Calculated properties

Calculations on orthorhombic TaWIr3Co3 (Amm2) (at a pressure of 20 GPa) with HSE06 (remark: doubtful) yield a volume of 12.8 Å³ per atom. With PBEsol, we obtain for rock-salt InP a volume of 20.3 Å³ per atom. When InP (F-43m) is measured, the volume is 25.41 Å³/atom (diffraction). With r2SCAN, we obtain for tetragonal CuSiP2 (I-42d) a volume of 17.7 Å³ per atom. Calculations on rhombohedral BaNi2Si (R3m) with r2SCAN yield a volume of 20.2 Å³ per atom.